DFT results

| formula | symmetry | system | method | remark | result | observed |
|---|---|---|---|---|---|---|
| rhombohedral BaTiO3 | R3m | - | HSE06 | - | B (HSE06) 110 GPa; shear modulus (HSE06) 45 GPa; Young's modulus calculated with HSE06 119 GPa | bulk modulus 124 GPa (rhombohedral perovskite, 175 K, high-pressure neutron powder diffraction); BaTiO3 (P4mm): Young's modulus 110 GPa; BaTiO3 (tetragonal, P4mm): shear modulus 67 GPa (293 K, polycrystal average from single-crystal data) |
| Li2InAlSe4 | Pc | - | r²SCAN+rVV10 | - | heat of formation -1.1 eV per atom | - |
| monoclinic Ni2CoO2(BO3) | P2/m | - | r2SCAN | - | heat of formation -1.6 eV per atom | - |
| rhombohedral Gd3Ni2 | R-3 | - | r2SCAN | the magnetic order is undecided | largest local moment 7.23 μB; saturation magnetisation μ_0M_s 2.36 T; magnitude of the spin polarisation of the Fermi-level density of states 44 %; lowest energy among non-FM spin configurations, referenced to FM 4 meV per magnetic atom | Gd3Ni2 (C2/m): net moment 4.2 μB/atom (at 5 K, by magnetisation, on a polycrystal) |
| FeCo3H | Pm-3m | - | PBE | - | largest local moment 2.79 μB; saturation magnetisation μ_0M_s 1.70 T; magnitude of the spin polarisation of the Fermi-level density of states 67 %; lowest energy among non-FM spin configurations, referenced to FM 93 meV per magnetic atom | - |
| orthorhombic Ba2EuO3 | Cmcm | - | the Hubbard-I limit (on PBEsol, with multiplets scaled to measurement) | - | valence state of the f-block ion (Hubbard-I limit) 2 | - |
| triclinic Ag2V2F15 | P-1 | - | r²SCAN+U | - | total density of states (TDOS) at EF 0.074 per eV per atom | - |
| tetragonal MnSO4 | I4_1/amd | - | PBE | - | density 3.57 g/cc; E_hull (compound itself excluded from the hull) 65 meV atom⁻¹; E_coh per atom 4.58 eV per atom | MnSO4 (α, Cmcm): density 3.46 g/cm³ (X-ray density, from lattice constants) |
| orthorhombic BaF2 | - | - | PBE | - | density 5.23 g/cc; E_hull (compound itself excluded from the hull) 41 meV atom⁻¹; E_coh per atom 5.25 eV per atom | density 5.409 g/cm³ (orthorhombic); BaF2 (Fm-3m): cohesive energy 5.31 eV per atom (heats of formation) |
| tetragonal Ca3NpN4 | I4/mmm | - | r2SCAN | - | magnetic moment 0.0 Bohr magnetons per atom | - |
| tetragonal YFe4Co8 | I4/mmm | - | r2SCAN | - | density 8.04 g/cc; E_hull (compound itself excluded from the hull) 75 meV atom⁻¹; E_coh per atom 4.76 eV per atom; total density of states (TDOS) at EF 0.87 per eV per atom | - |
| RbAu | F-43m | - | PBE | - | V/N 62 Å^3/atom | RbAu (Pm-3m): volume 34.41 Å³/atom (293 K, diffraction) |
| PbSc2S4 | Pnma | - | r²SCAN+rVV10 | - | magnetic moment 0.0 Bohr magnetons per atom | - |
| Th4Ni4Si7 | Cmcm | - | r2SCAN | - | V/N 18 Å^3/atom | - |
| Ba3Mn9Sb2As6 | I-4m2 | - | r²SCAN+rVV10 | - | largest local moment 4.23 μB; lowest energy among non-FM spin configurations, referenced to FM -392 meV per magnetic atom | - |
| orthorhombic BaSO4 | Pnma | - | evGW0 from r²SCAN | - | lowest direct quasiparticle bandgap at the evGW₀ level 9.99 eV | - |
| MgTiO2 | Cm | no spin | r²SCANh | - | heat of formation -2.7 eV per atom | - |
| hexagonal RbErBeO3 | P6_3/mmc | - | r2SCAN | - | V/N 14 Å^3/atom | - |
| tetragonal Al(OH)F2 | I4_1/amd | - | HSE06 | - | calculated minimum direct energy gap 7.63 eV | - |
| Cs3LiPb4 | Cmcm | - | HSE06 | - | calculated energy band gap 0.1 eV | - |
| monoclinic Cs3Pt2Sc3S10 | Cm | - | r²SCAN+rVV10 | - | calculated minimum direct energy gap 1.59 eV | - |
| monoclinic Si2(CN2)N2 | C2 | - | r²SCAN+rVV10 | - | density 2.32 g/cc; E_coh per atom 6.03 eV per atom | - |
| fluorite-type PbF2 | - | - | HSE06 | - | magnetic moment 0.0 Bohr magnetons per atom | - |
| tetragonal RbKCu2F6 | P4/m | - | r2SCAN | - | largest local moment 0.73 μB; saturation magnetisation μ_0M_s 0.00 T; lowest energy among non-FM spin configurations, referenced to FM -55 meV per magnetic atom | - |